First-principles data

cotunnite SrF₂ by HSE06 -> calculated smallest direct gap 9.31 eV, density 4.65 g/cm3; vs measured: SrF2 (Fm-3m): density = 4.24 g/cm³ (theoretical full density)
GaAgTl₂F₆ [#87] by HSE06 -> calculated smallest direct gap 4.65 eV
alpha-CsCl [#221] by r2SCAN0 -> calculated smallest direct gap 7.72 eV, density 3.98 g/cm3, energy above the convex hull of competing phases -333 meV per atom; vs measured: band gap = 8.3 eV, density = 3.988 g/cm³ (single crystal, 298 K)
HgK₃Cl₃ [#221] by HSE06 -> calculated smallest direct gap 3.83 eV